When hexagonal FeMnP [P-62m, no. 189] is calculated with DFT (r2SCAN), the largest atom-resolved magnetic moment is 3.14 Bohr magnetons, the magnetization is 1.53 T, the absolute spin polarisation at the Fermi level is 18 % and the lowest energy among non-FM spin configurations, referenced to FM is 88 meV per magnetic atom. Measurements on FeMnP (Pnma) find an ordered moment of 2.6 μB (for Mn).
We ran r2SCAN+U on TiFeSr2O6 [P4/mmm, no. 123] (remark: the magnetic order is undecided) and found that its largest atom-resolved magnetic moment is 3.49 Bohr magnetons, its magnetization is 0.40 T, its absolute spin polarisation at the Fermi level is 93 % and its lowest energy among non-FM spin configurations, referenced to FM is 1 meV per magnetic atom.
When Rh2Mn2Sb [P4/nmm, no. 129] is calculated with DFT (PBEsol), the largest atom-resolved magnetic moment is 3.53 Bohr magnetons, the magnetization is 0.00 T, the absolute spin polarisation at the Fermi level is 0.00 % and the lowest energy among non-FM spin configurations, referenced to FM is -115 meV per magnetic atom.
When OsTi7Al16O40 [Pmm2, no. 25] is calculated with hybrid DFT (HSE06) (remark: the magnetic order is undecided), the largest atom-resolved magnetic moment is 0.97 Bohr magnetons and the magnetization is 0.04 T.
When Zr2CeC2N [P4/nmm, no. 129] is calculated with DFT (r2SCAN) (remark: the magnetic order is undecided), the largest atom-resolved magnetic moment is 0.24 Bohr magnetons, the magnetization is 0.04 T, the absolute spin polarisation at the Fermi level is 43 % and the lowest energy among non-FM spin configurations, referenced to FM is 2 meV per magnetic atom.
We ran DFT (r2SCAN) on U2KS2F4 [I4/mmm, no. 139] (remark: the magnetic order is undecided) and found that its largest atom-resolved magnetic moment is 2.13 Bohr magnetons, its magnetization is 0.37 T, its absolute spin polarisation at the Fermi level is 100 % and its lowest energy among non-FM spin configurations, referenced to FM is 0.0 meV per magnetic atom.
When ThV26 [Im-3m] is calculated with DFT (r2SCAN) (remark: the magnetic order is undecided), the largest atom-resolved magnetic moment is 0.99 Bohr magnetons, the magnetization is 0.00 T, the absolute spin polarisation at the Fermi level is 0.00 % and the lowest energy among non-FM spin configurations, referenced to FM is -11 meV per magnetic atom.
We ran DFT (r2SCAN) on Pt5NiCo3 [C2, no. 5] and found that its largest atom-resolved magnetic moment is 2.20 Bohr magnetons, its magnetization is 0.83 T, its absolute spin polarisation at the Fermi level is 54 % and its lowest energy among non-FM spin configurations, referenced to FM is 58 meV per magnetic atom.
We ran DFT (r2SCAN) on Hf2MnCo3 [R-3m] and found that its largest atom-resolved magnetic moment is 2.79 Bohr magnetons, its magnetization is 0.75 T, its absolute spin polarisation at the Fermi level is 21 % and its lowest energy among non-FM spin configurations, referenced to FM is 57 meV per magnetic atom.
We ran r2SCAN+U on CrFeLiO4 [Pnma, no. 62] and found that its largest atom-resolved magnetic moment is 3.92 Bohr magnetons, its magnetization is 0.00 T and its lowest energy among non-FM spin configurations, referenced to FM is -118 meV per magnetic atom.
We ran DFT (r2SCAN) on Na2CaMn2GeV2O12 [I4_1/acd, no. 142] and found that its largest atom-resolved magnetic moment is 3.26 Bohr magnetons, its magnetization is 0.00 T and its lowest energy among non-FM spin configurations, referenced to FM is -4 meV per magnetic atom.
We ran r2SCAN+rVV10 on Cm3TaO7 [Cmcm, no. 63] and found that its largest atom-resolved magnetic moment is 6.42 Bohr magnetons, its magnetization is 0.00 T and its lowest energy among non-FM spin configurations, referenced to FM is -22 meV per magnetic atom.
When Pb3Sr5F [I4/mcm, no. 140] is calculated with DFT (r2SCAN), the largest atom-resolved magnetic moment is 0.09 Bohr magnetons, the magnetization is 0.03 T, the absolute spin polarisation at the Fermi level is 47 % and the lowest energy among non-FM spin configurations, referenced to FM is 7 meV per magnetic atom.
We ran DFT (r2SCAN) on ZrUC2 [R-3m, no. 166] and found that its largest atom-resolved magnetic moment is 0.84 Bohr magnetons, its magnetization is 0.00 T, its absolute spin polarisation at the Fermi level is 0.00 % and its lowest energy among non-FM spin configurations, referenced to FM is -21 meV per magnetic atom.
When V7TiAl7BO28 [P1, no. 1] is calculated with r2SCANh (remark: the magnetic order is undecided), the largest atom-resolved magnetic moment is 1.39 Bohr magnetons, the magnetization is 0.17 T and the lowest energy among non-FM spin configurations, referenced to FM is 0.0 meV per magnetic atom.
When DyHCl [P4/nmm, no. 129] is calculated with DFT (r2SCAN) (remark: 4f moments left out), the largest atom-resolved magnetic moment is 0.13 Bohr magnetons and the absolute spin polarisation at the Fermi level is 32 %.
When KCuNi2O6 [Cmcm] is calculated with DFT (r2SCAN) (remark: the magnetic order is undecided), the largest atom-resolved magnetic moment is 0.99 Bohr magnetons, the magnetization is 0.18 T and the lowest energy among non-FM spin configurations, referenced to FM is -4 meV per magnetic atom.
We ran r2SCAN0 on Ba16CuHf3O24 [P-1] (remark: the magnetic order is undecided) and found that its largest atom-resolved magnetic moment is 0.34 Bohr magnetons and its magnetization is 0.01 T.
When AlBaSi [P4/nmm, no. 129] is calculated with DFT (r2SCAN), the largest atom-resolved magnetic moment is 0.07 Bohr magnetons, the magnetization is 0.06 T and the absolute spin polarisation at the Fermi level is 9 %.
When GdYAl2O6 [Pmn21] is calculated with DFT (r2SCAN) (remark: the magnetic order is undecided), the largest atom-resolved magnetic moment is 6.86 Bohr magnetons, the magnetization is 0.79 T and the lowest energy among non-FM spin configurations, referenced to FM is 0.0 meV per magnetic atom.
We ran DFT (r2SCAN) on Rh3LiO6 [P2/m, no. 10] (remark: the magnetic order is undecided) and found that its largest atom-resolved magnetic moment is 0.19 Bohr magnetons, its magnetization is 0.08 T, its absolute spin polarisation at the Fermi level is 42 % and its lowest energy among non-FM spin configurations, referenced to FM is 0.0 meV per magnetic atom.
When Al4OsRu5Hf2 [P-3m1, no. 164] is calculated with DFT (r2SCAN) (remark: the magnetic order is undecided), the largest atom-resolved magnetic moment is 0.32 Bohr magnetons, the magnetization is 0.00 T, the absolute spin polarisation at the Fermi level is 0.00 % and the lowest energy among non-FM spin configurations, referenced to FM is -2 meV per magnetic atom.
We ran DFT (r2SCAN) on V3Zr2ScN3 [P4/nmm, no. 129] and found that its largest atom-resolved magnetic moment is 1.28 Bohr magnetons, its magnetization is 0.00 T and its absolute spin polarisation at the Fermi level is 0.00 %.
When Pt2Fe [Immm, no. 71] is calculated with DFT (r2SCAN), the largest atom-resolved magnetic moment is 3.38 Bohr magnetons, the magnetization is 1.04 T, the absolute spin polarisation at the Fermi level is 22 % and the lowest energy among non-FM spin configurations, referenced to FM is 66.9 meV per magnetic atom.